crystal & space group & system & functional & remark & result & expt. \\
\hline
Pb$_3$S$_2$Te & P-3m1 & ordered P-3m1 structure with 17% unlike-atom pairs & MACE-MPA-0 (machine-learned potential) & - & energy relative to the P-3m1 order with 33% unlike pairs 2.744 meV/atom & - \\
NiGa3 & P42/mnm & - & GGA-PBEsol & - & energy of formation -0.22 eV per atom & - \\
LiPd2In & Fm-3m & - & GGA-PBEsol & - & volume 15.2 Å³ per atom & - \\
tetragonal NiMnCeGe2 & I-4m2, #119 & - & GGA-PBEsol & - & density 7.940 g/cm³; mean distance to the nearest neighbour 2.545 Å; lattice constant a 4.062 Å; lattice constant c 10.12 Å; mean distance from the Ni site to its 4 nearest neighbours 2.398 Å & - \\
F$_5$Fr$_2$Ni & P4/mmm & at the lattice parameters of Fr$_2$PdF$_5$ & GGA-PBEsol & - & density of states within about 0.2 eV of the Fermi level 0.110 states/eV per atom; spin polarisation near the Fermi level 3.70 %; largest spin moment on one atom 0.092 μB & - \\
Al$_2$TiO$_5$ (aluminium titanate) & Pnnm & - & SevenNet-0+D3(BJ) (machine-learned potential) & - & energy of formation -3.02 eV per atom & Al2TiO5 (Cmcm): formation enthalpy = -2607 kJ/mol (298 K) \\
Cu$_2$Ga$_3$Mg$_2$ & C2/m & - & SevenNet-l3i5 (machine-learned potential) & - & volume 16.6 Å³ per atom & - \\
Ba$_2$O$_6$TlV & R-3 & - & DD-r2SCANH & - & theoretical band gap 2.98 eV & - \\
Hf3Ti5C4S2O2 & Pm & on the lattice of Hf3Zr5C4S2O2 & r²SCAN & - & theoretical band gap 0.00 eV & - \\
AgIMg$_2$O$_6$ & R3 & - & r²SCAN & - & lattice constant a 5.370 Å; lattice constant c 13.44 Å; density 5.630 g/cm³; mean distance to the nearest neighbour 1.960 Å & - \\
Bi$_2$ClHoO$_4$ & P4/mmm & - & SCAN+rVV10 & - & net moment 0.50 μB per atom & - \\
BeSe$_4$Zn$_3$ & I-42m & - & r²SCAN & - & bulk modulus 70 GPa & - \\
IrLi$_4$O$_4$ & I4/m & - & DFT-LDA & not the ground state & net moment 0.30 μB per atom & - \\
lakargiite (calcium zirconium oxide) & - & -1.6% strain applied along the [010] axis & GGA-PBEsol & - & volume 12.6 Å³ per atom & unstrained CaZrO3 (Pnma): volume = 12.87 Å³/atom (diffraction) \\
α-germanium monoselenide & - & +0.75% strain applied along the [010] axis & r2SCAN+rVV10 & - & lattice constant a 11.00 Å; lattice constant b 3.832 Å; lattice constant c 4.501 Å; density 5.305 g/cm³; mean distance to the nearest neighbour 2.553 Å; shortest distance from Se to its first shell of neighbours 2.553 Å & GeSe (Pnma): a = 10.818, b = 3.833, c = 4.388 Å (powder XRD, on the paper's own axes); unstrained GeSe (orthorhombic, Pnma): density = 5.6 g/cm³ (298 K) \\
orthopyroxene magnesium metagermanate & - & - & HSE & - & lattice constant a 5.353 Å; lattice constant b 18.86 Å; lattice constant c 8.977 Å; density 4.249 g/cm³; mean distance to the nearest neighbour 1.789 Å; shortest distance from O to its first shell of neighbours 1.706 Å & a = 18.815, b = 8.957, c = 5.343 Å (298 K, X-ray powder diffraction, on the paper's own axes); MgGeO3 (ilmenite, R-3): density = 4.97 g/cm³ \\
gamma-TiAl & P4/mmm & +1.5% shear strain between [110] and [001] & EAM (force field) & - & energy relative to the unstrained cell 1.083 meV/atom; shear stress 1.383 GPa & - \\
Al2PSb & I-42d & -0.8% uniaxial strain along [100] & r²SCAN & - & hole mass (harmonic mean over directions) 0.350 m_e; energy relative to the unstrained cell 0.369 meV/atom; uniaxial stress, positive in tension -0.598 GPa & - \\
AuCCoLa$_2$ & P4/mmm & - & PBEsol+DMFT & - & largest lasting moment of a d shell in the paramagnet 0.192 μB; largest instantaneous moment of a d shell 1.504 μB; mass enhancement of the quasiparticles 1.185 & - \\
Pd$_2$S$_3$ & R-3m & - & rVV10 & - & elastic constant C33 88.66 GPa; elastic constant C44 35.88 GPa; Poisson's ratio (Hill average) 0.319 & - \\
CaMn$_2$O$_3$ & Cmmm & - & MACE-MPA-0 (machine-learned potential) & without LO-TO splitting & top optical phonon 507 cm⁻¹ & - \\
FeNb$_2$V$_3$ & R-3m & -0.8% biaxial strain parallel to (0001) & GGA-PBEsol & - & volume 14.1 Å³ per atom & - \\
Ba$_3$O$_7$Ti$_2$ & Imm2 & - & r2SCANh & - & theoretical band gap 3.32 eV & - \\
Ni$_4$Si$_3$Ti & Cmm2 & - & r²SCAN & - & lowest optical phonon at the zone centre (negative if imaginary) 106.4 cm⁻¹ & - \\